Computed values

Crystal	Symmetry	System	Theory	Remark	Result	experiment
InSc3YN5	R3m	-	GGA-PBE	without LO-TO splitting	top zone-centre optical mode 604 1/cm	-
InSc4N5	Immm	under biaxial strain of -1.6% in the (010) plane	GGA-PBE	-	a-axis length 3.171 Å; unit-cell edge length b 4.597 Å; c 15.79 Å; density 5.264 g/cm^3; average nearest-neighbor distance 2.215 Å; minimum first-shell distance around Sc 2.183 Å	-
Cd3MgTe4	Cm	ordered, space group Cm, 46% unlike pairs	GGA-PBEsol	-	density 5.318 g/cm^3; average nearest-neighbor distance 2.798 Å; a-axis length 15.00 Å; unit-cell edge length b 9.154 Å; c 10.91 Å; lattice parameter β (conventional cell) 133.4 degrees	-
Ta3NiSi4	Pm	-4.5% biaxial strain in the (001) plane	GGA-PBEsol	doubtful: the average over energy may be far from the value at the Fermi level itself, and can even change the other way	N(E) within ~0.2 eV of EF 0.370 states/eV per atom	-
C	-	sheet, +2.4% biaxial strain in its plane	GGA-PBEsol	-	work function Φ 4.51 eV	-
InAu3Sb	P2/m	+1.5% axial strain in the [001] direction	GGA-PBEsol	-	volume 21.6 Å³ per atom	-
Cd2SSe	P3m1	P3m1 order with 50% unlike pairs	GGA-PBE	doubtful: it includes the strain energy of another functional's geometry	ΔE relative to the P3m1 ordered structure (33% unlike pairs) 0.273 meV atom⁻¹	-
NaCl-type yttrium monosulfide	-	-	LAK	-	volume 21.8 Å³ per atom	volume 20.65 Å³/atom (diffraction)
boron nitride	P-6m2	+1.5% axial strain in the [11-20] direction	LDA	-	strain energy per atom 5.124 meV atom⁻¹; uniaxial tensile stress (negative in compression) 12.37 GPa	-
Al5In2P7	I-4m2	-	SevenNet-l3i5 (machine-learned potential)	-	volume 22.4 Å³ per atom	-
InScSi2O7	C2	under biaxial strain of +2% in the (001) plane	GGA-PBEsol	-	longest Sc–X distance (X = first-shell neighbor) 2.202 Å; perpendicular strain ε⊥ along the (001) normal -2.157 %	-
Si6C5Ge	Cm	under biaxial strain of +1.2% in the (001) plane	GGA-PBE	-	a-axis length 14.40 Å; unit-cell edge length b 3.210 Å; c 6.506 Å; density 3.418 g/cm^3; average nearest-neighbor distance 1.951 Å; minimum first-shell distance around Ge 2.245 Å	-
Fe6PtAu	P4/mmm	-	optB88-vdW	doubtful: it includes the strain energy of another functional's geometry	heat of formation 0.06 eV atom⁻¹	-
CuK4As2	R-3m	-	PET-OMat-S (machine-learned potential)	-	volume 36.3 Å³ per atom	-
Nb2Ti3ZrN6	P4/mmm	-	PET-MAD-S 1.6 (machine-learned potential)	-	volume 10.5 Å³ per atom	-
alpha-aluminum fluoride	R-3c	at the lattice parameters of GaF3	r²SCAN	-	elastic constant C33 178.3 GPa; elastic constant C44 84.00 GPa; isotropic Poisson ratio (VRH) -0.146; polycrystalline longitudinal sound velocity 6.244 km/s; transverse wave speed cT in a polycrystalline solid 4.688 km/s; Debye temperature from elastic constants 663.5 K	-
GeSi3O8	C2/m	+1% biaxial strain in the (010) plane	r²SCAN	-	longest Ge–X distance (X = first-shell neighbor) 1.917 Å; perpendicular strain ε⊥ along the (010) normal -0.506 %	-
Ga5P2As3	Imm2	-	HSEsol	-	computed minimum direct band gap 1.806 eV	GaAs0.6P0.4 (alloy, F-43m): band gap 1.91 eV (300 K)
Ti2NbZrO8	C222	(010) biaxial strain, ε∥ = +2.4%, ε⊥ = 0	GGA-PBE	-	average nearest-neighbor distance 2.033 Å; minimum first-shell distance around Zr 2.114 Å; longest Zr–X distance (X = first-shell neighbor) 2.127 Å	-
Al2YLaO6	I-42m	-0.8% axial strain in the [100] direction	SevenNet-0 (machine-learned potential)	-	volume 10.7 Å³ per atom	-
SnSi4Ge5	Imm2	-	LDA	doubtful: the gap is so narrow that the bands may be inverted	conduction-band effective mass 0.26 m_e	-
zinc sulfide	P6_3/mmc	-	HSE06@PBE	-	computed minimum direct band gap 3.016 eV	ZnS (sphalerite, F-43m): band gap 3.6 eV (at Γ)
Al4TeSeS2	P3m1	ordered, space group P3m1, 0% unlike pairs	PET-OMAD-S+D3(BJ) (machine-learned potential)	-	ΔE relative to the P3m1 ordered structure (25% unlike pairs) 0.577 meV atom⁻¹	-
Cu2AgPt	P2	-	EAM (force field)	-	volume 13.6 Å³ per atom	-